{"formula": "In2Si2O7", "sg": "P21/m, no. 11", "case": "under uniaxial strain of +1.5% in the [100] direction", "xc": "TPSSh", "calculated minimum direct energy gap [eV]": 3.712}
{"formula": "NiRuIrMgC", "sg": "Pmmm, no. 47", "xc": "RPA@r2SCAN", "formation enthalpy [eV/atom]": -0.03}
{"formula": "Pd2EuSi2", "sg": "P4/nmm, no. 129", "xc": "HSEsol", "calculated band-gap energy [eV]": 0.00}
{"formula": "WCaSe4", "sg": "I41/a, no. 88", "xc": "DFT-r2SCAN", "strong-absorption onset (α = 10 μm⁻¹) [eV]": 1.601, "reflectance at 589 nm [%]": 34.98, "n at 589 nm": 3.281, "k (589 nm)": 1.363, "n at 193 nm": 1.415, "k (193 nm)": 1.187}
{"formula": "InFe2", "sg": "P-3m1, no. 164", "xc": "DFT-PBEsol", "volume per atom [A^3/atom]": 14.0}
{"formula": "Ta2Zr4SiC4", "sg": "C2/m, no. 12", "case": "pressurized to 4 GPa", "xc": "DFT-HSE06", "calculated band-gap energy [eV]": 0.00}
{"formula": "CI3F", "sg": "Pnma", "case": "at 1.5 GPa", "xc": "HSE06+D3(BJ)", "calculated minimum direct energy gap [eV]": 2.728}
{"formula": "C2H8ClNOSi", "sg": "P-1, no. 2", "xc": "r2SCAN+rVV10", "formation enthalpy [eV/atom]": -0.36}
{"formula": "Sc3Au3S3Te2Se", "sg": "Cm, no. 8", "xc": "DFT-PBEsol", "formation enthalpy [eV/atom]": -0.94}
{"formula": "Sn4HfZr3S12", "sg": "Pm", "xc": "DFT-HSE06", "volume per atom [A^3/atom]": 25.2}
{"formula": "Ag2Au5Fe", "sg": "I4/mmm, no. 139", "xc": "mBEEF", "remark": "doubtful: it includes the strain energy of another functional's geometry", "formation enthalpy [eV/atom]": -0.02}
{"formula": "ordered ZrS0.5Se1.5", "sg": "Cm, no. 8", "xc": "r2SCAN+D3(BJ)", "volume per atom [A^3/atom]": 20.1}
{"formula": "OsBa3Sb2O6", "sg": "P-3m1, no. 164", "xc": "DFT-PBEsol", "DOS within ~0.4 eV of E_F [states/eV per atom]": 0.446}
{"formula": "Ge7Si4C3", "sg": "R3m, no. 160", "case": "+2.4% equibiaxial strain in (0001)", "xc": "vdW-DF-cx", "DOS within ~0.4 eV of E_F [states/eV per atom]": 0.076}
{"formula": "NiBa4", "sg": "Fdd2, no. 43", "case": "(001)-plane biaxial strain: +2%, cell clamped out of plane", "xc": "GAM", "calculated band-gap energy [eV]": 0.00}
{"formula": "ordered SnSe0.5Te0.5", "sg": "Pmn21, no. 31", "xc": "vdW-DF-cx", "volume per atom [A^3/atom]": 29.6}
{"formula": "ZnNiCo2Sc4", "sg": "R-3m, no. 166", "case": "under uniaxial strain of +1.5% in the [1-100] direction", "xc": "DFT-PBEsol", "volume per atom [A^3/atom]": 15.6}
{"formula": "Pd6Pt2Fe", "sg": "C2/m, no. 12", "xc": "PBEsol+SOC", "magnetic moment [Bohr magnetons per atom]": 0.54}
{"formula": "Zr2Hf3SSe9", "sg": "P3m1, no. 156", "xc": "PET-OMat-S+D3(BJ) (machine-learned potential)", "lowest zone-center optical phonon frequency (negative if imaginary) [cm⁻¹]": 16.23}
{"formula": "ZrS3", "sg": "Cmcm, no. 63", "case": "pressurized to 4.5 GPa", "xc": "HSE06+D3", "volume per atom [A^3/atom]": 19.4}
{"formula": "Bi2AsSe2", "sg": "C2/m, no. 12", "case": "pressurized to 2 GPa", "xc": "r2SCAN+D3(BJ)", "largest Bi–ligand distance in the first coordination shell [Å]": 3.040, "volumetric strain [%]": -4.782}
{"formula": "full-Heusler TiFe2Ge", "sg": "Fm-3m", "xc": "DFT (LDA)", "modulus of rigidity (Hill average) [GPa]": 142.7, "Hill-averaged Young's modulus [GPa]": 360.8, "elastic stiffness constant C11 [GPa]": 445.1, "elastic stiffness constant C12 [GPa]": 160.3, "elastic stiffness constant C44 [GPa]": 142.8, "Voigt-Reuss-Hill Poisson ratio ν_VRH": 0.264}
{"formula": "BiPbCa2O6", "sg": "R3, no. 146", "case": "-1.5% equibiaxial strain in (10-10)", "xc": "MACE-MPA-0 (machine-learned potential)", "strain energy E_s [meV atom⁻¹]": 3.242, "mean in-plane stress (negative in compression) [GPa]": -2.338}
{"formula": "TlAgNaPO4", "sg": "I-4, no. 82", "xc": "DFT-r2SCAN", "conduction-band effective mass [m_0]": 0.63}
{"formula": "LaMnC2", "sg": "P41", "xc": "DFT-PBEsol", "magnetic moment [Bohr magnetons per atom]": 0.50}
{"formula": "Rh2Nb", "sg": "Fd-3m, no. 227", "xc": "r2SCAN-L", "volume per atom [A^3/atom]": 15.7}
{"formula": "Zn4Cd2Mg6Te3Se9", "sg": "Pm, no. 6", "xc": "PET-OMat-S (machine-learned potential)", "formation enthalpy [eV/atom]": -0.85}
{"formula": "BiS2", "sg": "C2/m, no. 12", "case": "+1.6% [001] uniaxial strain, lateral dimensions fixed", "measured": "unstrained BiS2 (C2/m): optical gap 1.1 eV (at an unstated temperature, by UV-Vis-NIR spectroscopy)", "xc": "r2SCAN+D3(BJ)", "calculated band-gap energy [eV]": 1.39}
{"formula": "ZrSc4Se", "sg": "C2/c, no. 15", "xc": "MS1", "calculated band-gap energy [eV]": 0.00}
{"formula": "Mo4Ru5Al", "sg": "P4/mmm", "case": "+0.75% shear strain between [100] and [001]", "xc": "DFT-r2SCAN", "average nearest-neighbour interatomic distance [Å]": 2.664, "shortest Mo–neighbor distance in the first coordination shell [Å]": 2.661, "largest Mo–ligand distance in the first coordination shell [Å]": 2.826}
{"formula": "Cu5Rh", "sg": "P-3m1, no. 164", "xc": "PBEsol+DMFT", "maximum dynamically screened moment of a d shell in the paramagnetic state [μB]": 0.165, "highest instantaneous on-site magnetic moment of the d electrons [μB]": 1.228, "mass enhancement m*/m": 1.149}
{"formula": "Ti2ZrTaO8", "sg": "P422, no. 89", "xc": "DFT-PBEsol", "calculated band-gap energy [eV]": 0.00}